In2SbAs [P-4m2, no. 115], Sn at the In position, substituted fraction x = 1/16 by PW91 (remark: doubtful: it includes the strain energy of another functional's geometry) → substitution energy 0.35 eV
TaWMo2 [Cmm2, no. 35] by r²SCAN → formation energy -0.07 eV/atom
MnS [Fm-3m] by LDA → lattice constant a 4.796 Å, density 5.237 g/cm³, mean distance to the nearest neighbour 2.398 Å, shortest distance between two atoms 2.398 Å [observed: MnS (α, Fm-3m): density = 3.99 g/cm³ (pycnometry)]
BiSb3Te6 [Pm, no. 6] by LDA → volume 32.4 Å³/atom
InGa5Se6 [Cm, no. 8], sheet, 2-layer by r²SCAN+D3(BJ) → cleavage energy 0.26 J/m2
Ge2STe [Cm, no. 8], neutral Ge interstitial, 36-atom host supercell by revTPSS → theoretical gap between filled and empty levels 0.000 eV
B2 FeRh [Pm-3m], (110) surface, 10.6 Å film by GGA-PBEsol → density of states within about 0.2 eV of the Fermi level 0.902 states/eV per atom, spin polarisation near the Fermi level -65.43 %, largest spin moment on one atom 3.223 μB
RuCuAl2 [Amm2, no. 38], neutral Ru monovacancy (next to 8 Al, 3 Cu and 3 Ru), 24-atom host supercell by GGA-PBEsol → mean outward shift of the defect site's first shell of neighbours -0.025 Å, largest shift of a host atom 0.081 Å
Zr5TiO6 [P-6] by GGA-PBEsol → density of states within about 0.4 eV of the Fermi level 0.134 states/eV per atom
Cd4ZnTe5(11-20) surface [R3m, no. 160], 6.8 Å thick by optB88-vdW → electron affinity 3.77 eV
GeSiO3 [R-3], sheet, 2 layers by HSE06@PBE → theoretical smallest direct gap 4.896 eV
CaCrF4 [I4/mcm, no. 140], neutral Cr monovacancy, 24-atom host supercell by r²SCAN (remark: doubtful) → theoretical widest gap near the Fermi level 0.835 eV, theoretical gap between filled and empty levels 0.835 eV
SnCdSeTe [R3m], (11-20) surface, 8.5 Å film by GGA-PBEsol → electron affinity 3.92 eV
rutile tin(IV) oxide(100) surface, 9.5 Å thick by HSEsol → electron affinity 6.28 eV [observed: SnO2 (P42/mnm): electron affinity = 4.8 eV]
KCo2In9 [P6/mmm, no. 191] by LDA → volume 22.3 Å³/atom [observed: volume = 23.63 Å³/atom (293 K, diffraction)]
NaInS2(11-20) surface [R-3m, no. 166], 7.6 Å thick by HSE06@PBE → ionization potential 6.41 eV
TaAsO5 [P4/nmm, no. 129] by LDA → electron effective mass 0.66 m_e
KCrS2 [R-3m], (11-20) surface, 5.4 Å film by r²SCAN → electron affinity 3.21 eV
WSeTe [P-3m1], sheet, 2 layers by PBE+D3(BJ) → ionization potential 4.07 eV
NbW2CN2 [P-6m2, no. 187], Bi at the W position, biaxially strained by -2.4% in the ordered crystal's own (0001) plane, 1 out of 8 by LDA → density of states within about 0.4 eV of the Fermi level 0.293 states/eV per atom
PbHgSeTe [P63mc], sheet, 1 layer by HSEsol (remark: doubtful) → electron affinity 5.27 eV
KSn2AsBr2(11-20) surface [P-6m2, no. 187], 6.3 Å thick by GGA-PBEsol → ionization potential 4.40 eV
HfSSe [P3m1, no. 156], sheet, layer number N = 1 by r²SCAN → theoretical smallest direct gap 1.908 eV
TaMoSe4 [P-6m2, no. 187] by LDA → density of states within about 0.4 eV of the Fermi level 0.370 states/eV per atom